DFT results

We ran DFT (PBEsol) on tetragonal TiPdAu in No. 107 (ε_biax = -0.5% in the (110) plane) and found that its theoretical band gap is 0.00 eV.
When YRh4CuGa2 in P4/mmm is calculated with hybrid DFT (HSE06), the theoretical band gap is 0.00 eV.
We ran hybrid DFT (HSE06) on triclinic Ag2InGaSSe3 in No. 1 and found that its theoretical band gap is 1.34 eV.
We ran hybrid DFT (HSE06) on tetragonal CdGa2O4 in No. 111 (ε_biax = +1.2% in the (001) plane) and found that its theoretical band gap is 3.11 eV. Experimentally, unstrained CdGa2O4 (Fd-3m) has a band gap of 3.5 eV (powder, diffuse reflectance).
When 2H-WS2 (pressurized to 6 GPa) is calculated with PBE0-1/3, the theoretical band gap is 2.15 eV. As measured, WS2 (layered van der Waals crystal, P63/mmc) has a band gap of 1.4 eV (300 K, ionic liquid-gated ambipolar transistor transfer curves).
We ran hybrid DFT (HSE06) on trigonal ScAu2AgGa2 in No. 164 and found that its theoretical band gap is 0.00 eV.
We ran GW (G0W0@HSE06) on monoclinic KAgB2O4 in No. 8 and found that its theoretical band gap is 6.17 eV.
We ran HISS on rhombohedral Pb4SSe2Te in No. 160 and found that its theoretical band gap is 1.03 eV.
We ran DFT (PBEsol) on InSbTe2 in Cm and found that its theoretical band gap is 0.00 eV.
We ran DFT (PBEsol) on CsLiS in R-3m and found that its theoretical band gap is 1.29 eV.
When Lu3Si2N3O4 in I-4m2 is calculated with HISS+SOC, the theoretical band gap is 3.74 eV.
When hexagonal VIrCo in No. 194 (+1.5% (0001) biaxial strain, out-of-plane dimension fixed) is calculated with hybrid DFT (HSE06), the theoretical band gap is 0.00 eV.